Computed values

* TaVP4 (space group Cm): r²SCAN Ta 5d PDOS per atom integrated over occupied states 4.1, occupied Ta 5d band centre relative to E_F -3.34 eV, V 3d PDOS per atom integrated over occupied states 4.0, occupied V 3d band centre relative to E_F -2.24 eV, P 3p PDOS per atom integrated over occupied states 3.5, occupied P 3p band centre relative to E_F -3.83 eV
* orthorhombic Cu2 Ni1 O3 (space group #59): r²SCAN+U separation of the two highest valence bands in the VBM spin channel 0.00 eV
* trigonal Ca1 Cl6 Na1 Ru1 (space group #163): r²SCAN+rVV10 EFG V_zz (Cl) 14.8 ×10²¹ V/m², asymmetry parameter of the electric field gradient at Cl 0.38, Cl NQCC (absolute value) 29.3 MHz, highest zero-field quadrupole resonance frequency of the Cl nuclei 15.0 MHz
* monoclinic Ba2 Pd2 Zn1 (space group #15): r²SCAN shear modulus of elasticity 15.4 GPa, Young's modulus (Y) 41.4 GPa, Poisson's ratio 0.34, mass per unit volume 6.95 g/cm3, bulk modulus B 42.8 GPa, universal anisotropy index (5G_V/G_R + K_V/K_R − 6) 0.52
* YAgZn3 (space group Cmcm): r²SCAN reflectivity (450 nm) 40 %, reflectivity (550 nm) 61 %, reflectivity (633 nm) 73 %, reflectivity (650 nm) 74 %
* RbSrPO4 (space group P21/m): HSE theoretical minimum vertical gap between the valence and conduction bands 6.56 eV, theoretical E_gap with SO coupling 6.55 eV
* hexagonal Cs6 Pb1 Se4 (space group #186): r²SCAN+rVV10 enthalpy of formation -1.25 eV/atom
* rhombohedral Ag4 La1 Mg2 Y1 (space group #166): r²SCAN enthalpy of formation -0.27 eV/atom
* tetragonal Cu1 P2 Sm1 (space group #139): r²SCAN wavelength of the dip in R(λ) 420 nm, reflectivity at the bottom of the spectral dip 39 %
* cubic ordered Ba0.5Ca0.5Rh2 (space group #216): r²SCAN average Bader volume per Ba atom 21.6 Å³, average Bader volume per Ca atom 12.9 Å³, average Bader volume per Rh atom 19.8 Å³
* trigonal Br9 Sb2 (space group #164): r²SCAN+rVV10 Fermi-level density of states g(E_F) in the presence of SOC 0.29 per eV per atom
* triclinic Cu3 O18 Se6 Tl2 (space group #2): r²SCAN+U V/N 14.4 Å³/atom; vs experimental value: volume 14.19 Å³/atom (diffraction)
* orthorhombic As2 Ba1 Ca1 Cd1 (space group #36): r²SCAN+rVV10 shifted to the HSE06 gap static index of refraction (electronic only) 3.07, ε_∞ 9.41, n(589 nm) 3.81, double refraction at long wavelengths 0.122, birefringence Δn at 589 nm 0.550, threshold energy for direct absorption of 1 per micrometer 1.49 eV
* trigonal Gd6 Mn1 S14 Si2 (space group #143): r²SCAN enthalpy of formation -1.87 eV/atom
* tetragonal Cl1 Cs4 H1 Te1 (space group #107): r²SCAN+rVV10 VB1–VB2 splitting 0.00 eV
* Mn2ZnC (space group R3m): r²SCAN maximum spin moment within an atomic sphere 2.55 Bohr magnetons